non-polar orthorhombic (Pbcn) Hf0.5Zr0.5O2, clamped to the polar phase's (001) plane at 0% biaxial strain, in its own lowest orientation, one quasi-random Hf16Zr16O64 cell
functional: r2SCAN+rVV10
Bader charge of Hf (average): 2.74 e
Bader charge of Zr (average): 2.71 e
Bader charge of O (average): -1.36 e

hydroxylated monoclinic HfO2(-111), with 2.3 terminal OH and 2.3 bridging OH per nm², C atom (in C5MoO5; bonded to O and Mo; C-O 1.15 Å, C-Mo 1.97 Å) of the adsorbed product of the step Mo(CO)6 → Mo(CO)5* + CO, coverage 0.76 per nm²
functional: PBEsol ΔSCF on r2SCAN+rVV10 geometries
remark: not checked against measurements; the product may have lower forms
core-level C 1s binding-energy shift (relative to C bonded to O and Mo in gaseous hexacarbonylmolybdenum): -1.89 eV

amorphous oxide of In and Zn in the atomic ratio 1:3, Zn atom (bonded to 4 O; 3.71 Å from the defect) at an O vacancy holding one H (charge -1; as H on metal; the missing O was bonded to 2 In and 2 Zn; nearest metals Zn at 1.8 Å, In at 2.0 Å, In at 2.3 Å, Zn at 2.4 Å and Zn at 3.3 Å)
functional: r²SCAN
remark: not checked against measurements; a learned potential made the glass; it may ionize in a larger cell; metals trap two of the electrons, and in HSE06 such forms are almost never as stable as charge +1; without the cell's charged background, about 0.2 eV higher per unit of positive charge; with the core hole its sign may differ
initial-state ΔBE(Zn 1s) vs. the Zn mean in the defect-free film: 0.34 eV
Zn 1s BE shift (initial state only, same atom, defective minus pristine): 0.08 eV

Hf(MeCp)2Me(OMe) adsorbed on dried amorphous SiO2, with strained, exposed Si and 1.4 free OH per nm², coverage 0.69 per nm², intact
functional: r2SCAN+rVV10
remark: one small patch, and a learned potential made the glass; the surface is metastable, as it has a lower form
shortest bond length between an Hf atom of the adsorbate and an O atom of the surface: 2.38 angstrom
shortest bond length between an O atom of the adsorbate and an Si atom of the surface: 1.70 angstrom
largest Hf-O bond length change upon adsorption: 0.341 angstrom
largest Hf-C bond length change upon adsorption: -0.066 angstrom
largest C-O bond length change upon adsorption: 0.062 angstrom

an interstitial O2 molecule in amorphous Ga-Zn oxide (Ga:Zn = 2:1), at a site beside a void where it rests at charge 0 as a triplet O2 molecule, with O bonded to no metal, and O bonded to Zn at 2.49 Å
functional: HSE06
remark: a learned potential made the glass; not checked against measurements, and a related check on crystals missed; one site in one model
effective correlation energy U_eff: 0.24 eV

gaseous Ta(SiH3)Cl4
functional: ωB97X-D3(BJ)
dipole moment: 0.36 D

pair of neutral P and Rh atoms in vacuum, lowest electronic state found, relative to the separate atoms
functional: scalar-relativistic MP2
remark: not checked against measurements
interaction energy at a separation of 0.2 Å: 11999.6 eV
interaction energy at a separation of 0.25 Å: 7356.4 eV
interaction energy at a separation of 0.3 Å: 4852.1 eV
interaction energy at a separation of 0.35 Å: 3381.8 eV
interaction energy at a separation of 0.4 Å: 2386.7 eV
interaction energy at a separation of 0.45 Å: 1702.8 eV

gaseous MoMeCl5, name: pentachloro(methyl)molybdenum
functional: ωB97X-D3(BJ)
zero-point vibrational energy: 1.217 eV

trilayer with MoSe2 outer layers and a WSe2 middle layer, arranged AbA CaC AcA starting from the lowest layer, sites lettered from the bottom, anions in capitals, strained to a common lattice
functional: HSE06 on r2SCAN+rVV10 geometries
remark: not checked against measurements
calculated band gap: 1.56 eV

vitreous Na2Si2O5, reaction Na-O + H2O → Na-OH + H-O of one molecule with one Na-O bond, mean over 3 typical bonds
functional: PBE0-D3(BJ) on r2SCAN+rVV10 geometries
remark: the same calculation in r2SCAN+rVV10 missed its lab check on reaction energies; a learned potential made the glass; the search is unsure in glasses with a metal; many such bonds gave no path; at some sites the attacked bond doesn't fully break
E(product) − E(empty glass) − E(free molecule): 0.37 eV

SiMe3(NHSiMe3) adsorbed on bare monoclinic WO3(001), coverage 0.92 per nm², reacted: split into Si2C5H16N (on O) and CH3O (with O from the surface, unbound), 1 Si-C bond opened
functional: rev-vdW-DF2//r2SCAN+rVV10
remark: not checked against measurements; electrons probably enter the slab's conduction band, so it's sensitive to the cell and method; other products may be lower
reactive adsorption energy from the gas (negative if exothermic): -1.42 eV

alpha-alumina, F–F complex (F_O–F_O), in its lowest form at each charge
functional: HSE06
remark: the pair may not be bound; its two charges lie on unlike sites or axes; not checked against measurements
trap level E_t − E_v (+2/0): 6.63 eV
pressure coefficient of ε(+2/0) − E_V: 20 meV/GPa
shift per unit pressure of the (+2/0) trap depth measured from the conduction band edge, E_C − E_T: 31 meV/GPa

gas-phase reaction CH3CH2CH3 → C2H5 + CH3
functional: ωB97M(2)//PBE0-D3(BJ)
reaction enthalpy Δ_rH at T = 298 K: 378.3 kJ mol⁻¹

rock-salt magnesium oxide, As-on-O substitution (As_O), charge -1, no free-carrier scattering, 1e20 defects/cm³
functional: PBEsol (partly with r2SCAN force constants) + T-matrix and Boltzmann transport
remark: the same calculation in r2SCAN missed its lab check on dopants that give free carriers
average mass-only phonon-defect scattering rate at 2 THz: 0.70 ns⁻¹
average mass-only phonon-defect scattering rate at 3 THz: 5.0 ns⁻¹
average mass-only phonon-defect scattering rate at 4 THz: 30 ns⁻¹
average mass-only phonon-defect scattering rate at 6 THz: 160 ns⁻¹
average mass-only phonon-defect scattering rate at 8 THz: 27 ns⁻¹
average mass-only phonon-defect scattering rate at 12 THz: 20 ns⁻¹

iridium oxide (space group #136), V_Ir–H complex, H next to 1 O, including the vacancy's formation, H taken from H2 gas, removed Ir referred to the pure element
functional: r²SCAN
remark: not checked against measurements
dissolution energy neglecting zero-point vibrations: 2.04 eV
heat of solution with zero-point correction: 2.19 eV

amorphous oxide of In and Zn in the atomic ratio 2:1, O atom (bonded to 2 In and 2 Zn; to 3 In and 2 Zn without the defect; 3.24 Å from the defect) at an O vacancy holding one H (charge +1; as H on metal; the missing O was bonded to 3 In; nearest metals In at 1.8 Å, In at 2.1 Å, In at 3.5 Å, In at 3.6 Å and In at 3.6 Å)
functional: r²SCAN
remark: such values missed their lab check; a learned potential made the glass; includes a lasting rearrangement of the glass
¹⁷O quadrupole coupling constant (C_Q): -2.66 MHz
EFG asymmetry parameter η: 0.55

Mg3Ni2Ga (space group #227)
functional: r²SCAN
a: 11.413 angstrom
measured: a = 11.489 Å (293 K, diffraction)

the reaction Rh(CH2CHCH2)3* → Rh(CH2CHCH2)2(CH2CHCH)* + H* on Rh(111) precovered with 3.8 NH per nm², 1.57 nm² cell
functional: RPBE//rev-vdW-DF2
remark: any barrier to entering the layer is left out
transition-state energy relative to the gas-phase reactant: 1.67 eV

Ru(CH2CHCHCH)(PhEt) adsorbed on Ru(10-15), PhEt: ethylbenzene
functional: optB88-vdW//rev-vdW-DF2
remark: the same calculation in rev-vdW-DF2 missed its lab check
formation energy referenced to solid Ru and gas-phase CH4 and H2: 7.74 eV

(2×2)-O_fcc/Ir(111) at θ_O = 0.25, surface O atom (bonded to Ir, and to Hf of the adsorbate; 0.8 Å above the adsorbate-free surface's top heavy atom) beside reacted HfI4 (split into HfI3 (on Ir and O) and I (on Ir)), coverage 0.98 per nm²
functional: r2SCAN+rVV10
remark: other products may be lower
O–Ir bond length: 2.03 angstrom
bond length between surface O and adsorbate Hf: 1.89 angstrom

amorphous Ga-Zn oxide (Ga:Zn = 5:1), O atom (neighbours Ga at 1.84 Å (which has 5 O), Zn at 1.89 Å (4 O), Zn at 1.90 Å (3 O); 2.58 Å from the defect) at an O vacancy holding two H (charge +1; as two H on metals; the missing O was bonded to 2 Ga and 2 Zn; nearest metals Ga at 2.0 Å, Zn at 2.0 Å, Zn at 2.3 Å, Ga at 2.4 Å and Ga at 3.3 Å)
functional: LAK on r2SCAN geometries
remark: a learned potential made the glass; this form is never the stable one in HSE06
A_iso(¹⁷O): -28.8 MHz
principal ¹⁷O hyperfine coupling constant of smallest magnitude: -13.2 MHz
principal ¹⁷O HFCC (middle in magnitude): -13.9 MHz
largest-magnitude principal value of the ¹⁷O hyperfine tensor: -59.2 MHz

ordered Sc0.125Al0.875N (space group #8), Fe-on-Sc substitution (Fe_Sc), an ordered alloy
functional: r2SCAN with HSE06 band edges
remark: less sure for a partly filled d or f shell; the host's gap may be too narrow; this method missed its lab check
trap level E_t − E_v (+2/+1): 0.66 eV
trap depth E_c − E_t (+2/+1): 4.69 eV
trap level E_t − E_v (+1/0): 1.19 eV
trap depth E_c − E_t (+1/0): 4.16 eV
trap level E_t − E_v (0/-1): 3.92 eV
trap depth E_c − E_t (0/-1): 1.43 eV

MoF6 + AlH(CH3)2 → MoHF5 + Al(CH3)2F (gas-phase ligand exchange)
functional: PW6B95-D3(BJ)//ωB97X-D3(BJ)
remark: not checked against measurements
298 K enthalpy of the transition structure for elementary step 1 of 2 on the singlet PES relative to infinitely separated reactants: -10.5 kJ mol⁻¹

the gas-phase dissociative ionization e⁻ + AlI → Al⁺ + I + 2 e⁻
functional: PBE0-D3(BJ)//ωB97X-D3(BJ)
remark: not checked against measurements
thermodynamic threshold (T = 0 K): 9.75 eV

adsorbed Cp layer on the Si-terminated NiSi2(111) surface, 1.54 nm² cell
functional: rev-vdW-DF2
remark: not checked against measurements; a forced packing, past saturation
adsorbate formation energy averaged over the layer, 5.9 nm⁻², with chemical potentials set by CH4(g) and H2(g): 6.26 eV

dissociation of adsorbed CCC into adsorbed C2 and adsorbed C on the Si-terminated (112) surface of tetragonal WSi2
functional: optB88-vdW//rev-vdW-DF2
remark: not checked against measurements; the surface itself rearranges
ΔE of reaction with adsorbates at infinite separation: 0.91 eV

added Mo atom in a-Zr2Al2O7, mean over cells' lowest sites
functional: PBEsol on r2SCAN geometries
remark: not checked against measurements; a learned potential made the glass
trap level E_t − E_v (+6/+5): 0.49 eV
trap level E_t − E_v (+5/+4): 1.08 eV
trap level E_t − E_v (+4/+3): 1.81 eV
trap level E_t − E_v (+3/+2): 2.21 eV
trap level E_t − E_v (+2/+1): 2.59 eV
trap level E_t − E_v (+1/0): 2.81 eV

amorphous In2O3, O atom (bonded to 4 In; 3.52 Å from the defect) at interstitial H (charge +1; as a hydroxyl; nearest metals In at 2.5 Å, In at 2.6 Å, In at 2.9 Å, In at 3.1 Å and In at 3.3 Å)
functional: LAK on r2SCAN geometries
remark: such values missed their lab check; a learned potential made the glass; the structure isn't a minimum in HSE06
¹⁷O quadrupole coupling constant (C_Q): 3.86 MHz

CoCp(CO)2 adsorbed on Si(100)-(2×1), with one F on each dimer atom, coverage 0.85 per nm², reacted: 1 of its O on 1 Si, 1 of its C on 1 Si, inserted into a surface bond, and in the surface 1 Si-Si bond opened
functional: rev-vdW-DF2//r2SCAN+rVV10
remark: not checked against measurements; other products may be lower
reactive adsorption energy from the gas (negative if exothermic): -0.50 eV

wurtzite GaN with Zn on 8.33% of the cation sites and Si on 8.33% of the cation sites, stress-free, one quasi-random Ga40Zn4Si4N48 cell
functional: LDA
remark: not checked against measurements
electromechanical coupling coefficient k_t²: 1.5 %

[Co(C3H4N2)(H2O)5]2+ cation in aqueous media, octahedral, quartet, ligand bound by 1 ring N, protonated at ring N; ligand, in any protonation state: imidazole
functional: ωB97M-V/SMD//B3LYP-D4 with 12 explicit outer waters
total IAO charge of the explicit outer hydration shell: 0.48 e

aqueous conversion of [CeF2(OH)(H2O)2] (distorted trigonal bipyramidal, doublet) to [CeF2(OH)(H2O)3] (octahedral, doublet), balanced by liquid water
functional: ωB97M-V/SMD//B3LYP-D4 with no outer waters
remark: not checked against measurements
ΔG⦵ at 25 °C: 2.9 kJ mol⁻¹